Calculated properties

Crystal	Space group	System	Method	Remark	Result	lab value
trigonal Ir3 Sc2 Zn1	P-3m1, trigonal	-	rev-vdW-DF2	-	D(E) averaged from about 0.2 eV below to about 0.2 eV above EF 0.326 states/eV per atom	-
orthorhombic As2 Mo1 Ta1	Imm2, orthorhombic	(100) in-plane biaxial strain of +1%	DFT (LDA)	-	D(E) averaged from about 0.2 eV below to about 0.2 eV above EF 0.368 states/eV per atom; average band velocity magnitude at EF 4.641 10⁵ m/s; strain energy 3.100 meV atom⁻¹; average of the two in-plane principal stresses (tension taken as positive) 3.074 GPa	-
rhombohedral Ir1 Ni1 Si4	R-3m, rhombohedral	-	DFT (LDA)	-	D(E) averaged from about 0.2 eV below to about 0.2 eV above EF 0.219 states/eV per atom	-
orthorhombic Co1 La1 Y1	Immm, orthorhombic	at 2 gigapascals	DFT-HSE06	doubtful: the average over energy may be far from the value at the Fermi level itself, and can even change the other way	D(E) averaged from about 0.2 eV below to about 0.2 eV above EF 0.623 states/eV per atom	-
tetragonal Ba1 Mg1 Tl3	I-4m2, tetragonal	-	DFT-HSE06	-	D(E) averaged from about 0.2 eV below to about 0.2 eV above EF 0.324 states/eV per atom; GH 14.54 GPa; E_VRH 37.59 GPa; elastic modulus C11 47.19 GPa; elastic modulus C12 15.98 GPa; elastic modulus C13 23.48 GPa	-
Ca2Ag3La	P4/mmm	-	DFT-PBEsol	-	D(E) averaged from about 0.2 eV below to about 0.2 eV above EF 0.821 states/eV per atom; free-carrier plasma energy averaged over all directions 4.507 eV; intraband plasma frequency ωp (E ∥ ab) 4.761 eV; intraband plasma energy for polarisation parallel to the c axis 3.952 eV; ρ × λ (directional average) 12.40 10⁻¹⁶ Ω m²; ρλ figure of merit for basal-plane transport 11.23 10⁻¹⁶ Ω m²	-
tetragonal Ag1 Ti1 Zr1	P4/mmm, tetragonal	lattice parameters set to ZrTiCu values	DFT-r2SCAN	-	D(E) averaged from about 0.2 eV below to about 0.2 eV above EF 0.495 states/eV per atom; free-carrier plasma energy averaged over all directions 3.298 eV; intraband plasma frequency ωp (E ∥ ab) 3.407 eV; intraband plasma energy for polarisation parallel to the c axis 3.068 eV; ρ × λ (directional average) 19.31 10⁻¹⁶ Ω m²; ρλ figure of merit for basal-plane transport 18.10 10⁻¹⁶ Ω m²	-
YAu2AgGa2	P-3m1	-	TM	-	D(E) averaged from about 0.2 eV below to about 0.2 eV above EF 0.468 states/eV per atom	-
L10 NiFe	P4/mmm	+3% uniaxial strain along [100]	DFT-r2SCAN	-	D(E) averaged from about 0.2 eV below to about 0.2 eV above EF 0.674 states/eV per atom; average band velocity magnitude at EF 4.463 10⁵ m/s; spin polarisation of the electronic states near the Fermi level -59.25 %; highest spin magnetic moment among all atomic sites 2.989 Bohr magnetons	unstrained NiFe (alloy, Fm-3m): ordered moment = 2.6 μB (for Fe, neutron diffuse scattering)
cubic Cu4 Pd1 Sr1	F-43m, cubic	-	MS0	-	D(E) averaged from about 0.2 eV below to about 0.2 eV above EF 0.221 states/eV per atom	-
orthorhombic N4 Y3 Zr1	Cmmm, orthorhombic	-	DFT-r2SCAN	-	D(E) averaged from about 0.2 eV below to about 0.2 eV above EF 0.142 states/eV per atom	-
cubic C1 Ta1 Ti3	Pm-3m, cubic	-	HISS	-	D(E) averaged from about 0.2 eV below to about 0.2 eV above EF 0.769 states/eV per atom	-
tetragonal In3 Pd1 Zn4	P4/mmm, tetragonal	-	N12	-	D(E) averaged from about 0.2 eV below to about 0.2 eV above EF 0.335 states/eV per atom	-
orthorhombic ordered Sr₀.₅Ca₀.₅AgAuSi₂	C222, orthorhombic	-	DFT-r2SCAN	-	D(E) averaged from about 0.2 eV below to about 0.2 eV above EF 0.264 states/eV per atom	-
orthorhombic Si6 V2 W1	C222, orthorhombic	-	DFT-HSE06	-	D(E) averaged from about 0.2 eV below to about 0.2 eV above EF 0.252 states/eV per atom	-
Ti3Al	I4/mmm	-	DFT-HSE06	-	D(E) averaged from about 0.2 eV below to about 0.2 eV above EF 0.588 states/eV per atom; average band velocity magnitude at EF 3.463 10⁵ m/s	-
tetragonal Al2 Cu1 Ru3	P4/mmm, tetragonal	-	DFT-HSE06	-	D(E) averaged from about 0.2 eV below to about 0.2 eV above EF 0.806 states/eV per atom	-
cubic In1 Pd3	Pm-3m, cubic	+1.6% [110] uniaxial strain, lateral dimensions fixed	DFT-HSE06	-	D(E) averaged from about 0.2 eV below to about 0.2 eV above EF 0.480 states/eV per atom; average band velocity magnitude at EF 5.276 10⁵ m/s; strain energy 2.690 meV atom⁻¹; longitudinal stress in uniaxial tension (+) or compression (−) 3.243 GPa	-
NbWSe2Te2	P-6m2	-	DFT (LDA)	-	D(E) averaged from about 0.2 eV below to about 0.2 eV above EF 0.748 states/eV per atom	-
tetragonal Ag3 Pt1	P4/mmm, tetragonal	-	DFT (LDA)	-	D(E) averaged from about 0.2 eV below to about 0.2 eV above EF 0.384 states/eV per atom; average band velocity magnitude at EF 8.073 10⁵ m/s	-
monoclinic C1 Si2	C2/m, monoclinic	-	DFT-r2SCAN	-	D(E) averaged from about 0.2 eV below to about 0.2 eV above EF 0.162 states/eV per atom	-
monoclinic Li1 Mg2	C2/c, monoclinic	-	r2SCAN+SOC	-	D(E) averaged from about 0.2 eV below to about 0.2 eV above EF 0.408 states/eV per atom	-
cubic Al1 Co2 Ta1	Fm-3m, cubic	(001) in-plane biaxial strain of -0.75%	r2SCAN+rVV10	-	D(E) averaged from about 0.2 eV below to about 0.2 eV above EF 0.205 states/eV per atom; average band velocity magnitude at EF 4.901 10⁵ m/s; spin polarisation of the electronic states near the Fermi level 100 %; highest spin magnetic moment among all atomic sites 1.154 Bohr magnetons; strain energy 1.579 meV atom⁻¹; average of the two in-plane principal stresses (tension taken as positive) -2.634 GPa	unstrained Al1 Co2 Ta1 (Fm-3m): ordered moment = 0.75 μB (for Co)
orthorhombic Cr4 N1	Cmmm, orthorhombic	-	SCAN	-	D(E) averaged from about 0.2 eV below to about 0.2 eV above EF 1.105 states/eV per atom	-